- Ba2SrPbS4 [P2/m]: DFT (r2SCAN) ρ 4.819 g/cm3, mean NN distance 3.079 Å, a 7.600 Å, unit-cell parameter b 4.399 Å, unit-cell edge length c 7.625 Å, angle between the a and c axes of the conventional cell 109.5 degrees
- MgCdZn5S7 [R3m]: hybrid DFT (HSE06) ρ 3.872 g/cm3, mean NN distance 2.371 Å, a 3.898 Å, unit-cell edge length c 67.29 Å, average nearest-neighbor distance at the 4-coordinate S site 2.394 Å
- SrLa2TiO6 [R-3]: DFT (r2SCAN) ρ 5.763 g/cm3, mean NN distance 2.104 Å, a 6.033 Å, unit-cell edge length c 13.96 Å, average nearest-neighbor distance at the 6-coordinate Ti site 1.980 Å
- Sc3Rh3FeCo2Cd3 [Imm2]: DFT-PBEsol ρ 8.587 g/cm3, mean NN distance 2.675 Å, a 4.416 Å, unit-cell parameter b 13.27 Å, unit-cell edge length c 6.297 Å, average bond length from Fe to its 8 closest atoms 2.763 Å
- MgCuLa [P-62m]: DFT (r2SCAN) ρ 5.070 g/cm3, mean NN distance 2.950 Å, a 7.628 Å, unit-cell edge length c 4.421 Å, average nearest-neighbor distance at the 12-coordinate La site 3.269 Å; vs lab value: a = 7.732 Å (ZrNiAl type)
- Hf2ZrTe3S2Se [Cm]: r2SCAN+D3(BJ) ρ 6.438 g/cm3, mean NN distance 2.663 Å, a 14.46 Å, unit-cell parameter b 3.824 Å, unit-cell edge length c 9.667 Å, angle between the a and c axes of the conventional cell 110.0 degrees
- YAu2 [I4/mmm]: DFT-PBEsol ρ 13.26 g/cm3, mean NN distance 2.974 Å, a 3.679 Å, unit-cell edge length c 8.938 Å, average nearest-neighbor distance at the 10-coordinate Y site 2.993 Å; vs lab value: a = 3.691, c = 8.959 Å (MoSi2 type)
- CdHgZn2S4 [R3m]: DFT (r2SCAN) ρ 5.275 g/cm3, mean NN distance 2.403 Å, a 3.972 Å, unit-cell edge length c 39.54 Å, average nearest-neighbor distance at the 4-coordinate S site 2.449 Å
- CaIrRh [Imma]: DFT (r2SCAN) ρ 10.50 g/cm3, mean NN distance 2.780 Å, a 5.204 Å, unit-cell parameter b 5.362 Å, unit-cell edge length c 7.601 Å, average nearest-neighbor distance at the 16-coordinate Ca site 3.150 Å
- ZrZnGa [C2/m]: DFT (r2SCAN) ρ 7.349 g/cm3, mean NN distance 2.591 Å, a 9.874 Å, unit-cell parameter b 4.171 Å, unit-cell edge length c 6.575 Å, angle between the a and c axes of the conventional cell 130.9 degrees
- WZrC2 [R-3m]: DFT (r2SCAN) ρ 10.81 g/cm3, mean NN distance 2.231 Å, a 3.188 Å, unit-cell edge length c 15.66 Å, average nearest-neighbor distance at the 6-coordinate Zr site 2.312 Å
- CdHg3Zn2Se6 [P3m1]: DFT (r2SCAN) ρ 6.746 g/cm3, mean NN distance 2.560 Å, a 4.229 Å, unit-cell edge length c 20.96 Å, average nearest-neighbor distance at the 4-coordinate Se site 2.603 Å
- Hf2ZrPd3Zn6 [Imm2]: DFT (r2SCAN) ρ 10.11 g/cm3, mean NN distance 2.730 Å, a 4.472 Å, unit-cell parameter b 13.43 Å, unit-cell edge length c 6.346 Å, average nearest-neighbor distance at the 8-coordinate Hf site 2.733 Å
- NaCaCoH6 [F-43m]: DFT (r2SCAN) ρ 2.541 g/cm3, mean NN distance 1.739 Å, a 6.944 Å, average nearest-neighbor distance at the 12-coordinate Na site 2.463 Å
- BaCd2P2 [P-3m1]: DFT (r2SCAN) ρ 5.462 g/cm3, mean NN distance 2.789 Å, a 4.426 Å, unit-cell edge length c 7.601 Å, average nearest-neighbor distance at the 6-coordinate Ba site 3.263 Å; vs lab value: a = 4.402 Å (powder, Guinier X-ray diffraction)
- Li2BiSbO4 [P2/m]: DFT (r2SCAN) ρ 6.508 g/cm3, mean NN distance 2.309 Å, a 5.534 Å, unit-cell parameter b 3.423 Å, unit-cell edge length c 5.852 Å, angle between the a and c axes of the conventional cell 109.8 degrees
- CaCuGa6 [P4/mmm]: DFT-PBEsol ρ 5.999 g/cm3, mean NN distance 2.583 Å, a 4.310 Å, average nearest-neighbor distance at the 8-coordinate Cu site 2.519 Å
- ordered CdS0.6Se0.4 [Immm]: DFT-PBEsol ρ 6.548 g/cm3, mean NN distance 2.708 Å, a 3.871 Å, unit-cell parameter b 5.502 Å, unit-cell edge length c 19.44 Å, average nearest-neighbor distance at the 6-coordinate Cd site 2.746 Å
- LuCo3B2 [P6/mmm]: DFT (r2SCAN) ρ 9.948 g/cm3, mean NN distance 2.185 Å, a 4.933 Å, unit-cell edge length c 2.957 Å, average nearest-neighbor distance at the 20-coordinate Lu site 2.876 Å; vs lab value: a = 4.959, c = 3.035 Å (diffraction)
- Ga2AlB3N2Sb4 [Cm]: DFT-PBEsol ρ 5.630 g/cm3, mean NN distance 1.982 Å, a 18.54 Å, unit-cell parameter b 3.406 Å, unit-cell edge length c 6.911 Å, angle between the a and c axes of the conventional cell 105.2 degrees
- Ba4ZnBi5 [C2/m]: DFT-PBEsol ρ 7.611 g/cm3, mean NN distance 3.206 Å, a 8.885 Å, unit-cell parameter b 10.11 Å, unit-cell edge length c 9.045 Å, angle between the a and c axes of the conventional cell 116.9 degrees
- Pd2CuAu [P4/mmm]: DFT-PBEsol ρ 13.70 g/cm3, mean NN distance 2.634 Å, a 2.791 Å, unit-cell edge length c 7.366 Å, average nearest-neighbor distance at the 12-coordinate Cu site 2.652 Å
- KPbF3 [Pmmn]: DFT (r2SCAN) ρ 4.929 g/cm3, mean NN distance 2.290 Å, a 4.551 Å, unit-cell parameter b 5.852 Å, average bond length from Pb to its 4 closest atoms 2.237 Å
- stannite Cu2ZnSiS4 [I-42m]: DFT (r2SCAN) ρ 4.046 g/cm3, mean NN distance 2.210 Å, a 5.225 Å, unit-cell edge length c 10.48 Å, average nearest-neighbor distance at the 4-coordinate Si site 2.152 Å; vs lab value: Cu2ZnSiS4 (orthorhombic, Pmn21): density 3.964 g/cm³ (calculated from X-ray cell)
- Mg4PdGa [I422]: DFT (r2SCAN) ρ 3.948 g/cm3, mean NN distance 2.739 Å, a 6.646 Å, unit-cell edge length c 5.206 Å, average nearest-neighbor distance at the 10-coordinate Ga site 2.766 Å
- AgScO2 [R-3m]: DFT-PBEsol ρ 4.843 g/cm3, mean NN distance 2.006 Å, a 3.560 Å, unit-cell edge length c 17.32 Å, average nearest-neighbor distance at the 6-coordinate Ag site 2.272 Å; vs lab value: a = 3.211, c = 18.538 Å (3-layer polytype, powder)
- ordered In0.5Al0.25Ga0.25S [P1]: DFT-PBEsol ρ 4.088 g/cm3, mean NN distance 2.392 Å, a 6.046 Å, unit-cell parameter b 6.389 Å, unit-cell edge length c 6.389 Å, average nearest-neighbor distance at the 2-coordinate S site 2.268 Å
- CuSnAs2 [I-42d]: DFT (r2SCAN) ρ 5.794 g/cm3, mean NN distance 2.429 Å, a 5.741 Å, unit-cell edge length c 11.55 Å, average bond length from Sn to its 4 closest atoms 2.640 Å
- ordered CuBTe1.5S0.5 [C2]: DFT-PBEsol ρ 6.150 g/cm3, mean NN distance 2.146 Å, a 11.37 Å, unit-cell parameter b 5.549 Å, unit-cell edge length c 5.379 Å, angle between the a and c axes of the conventional cell 116.2 degrees
- WNb3C4 [P-6m2]: DFT (r2SCAN) ρ 9.391 g/cm3, mean NN distance 2.223 Å, a 6.040 Å, unit-cell edge length c 2.858 Å, average nearest-neighbor distance at the 6-coordinate Nb site 2.271 Å
- ordered BiSI0.75Cl0.25 [P3m1]: r2SCAN+D3(BJ) ρ 5.949 g/cm3, mean NN distance 2.871 Å, a 8.212 Å, unit-cell edge length c 6.597 Å, average bond length from Cl to its 3 closest atoms 2.926 Å, average bond length from I to its 3 closest atoms 3.224 Å
- ordered W0.5Mo0.5Ru [I4/mmm]: DFT (r2SCAN) ρ 13.66 g/cm3, mean NN distance 2.734 Å, a 3.920 Å, unit-cell edge length c 7.625 Å, average nearest-neighbor distance at the 12-coordinate Ru site 2.747 Å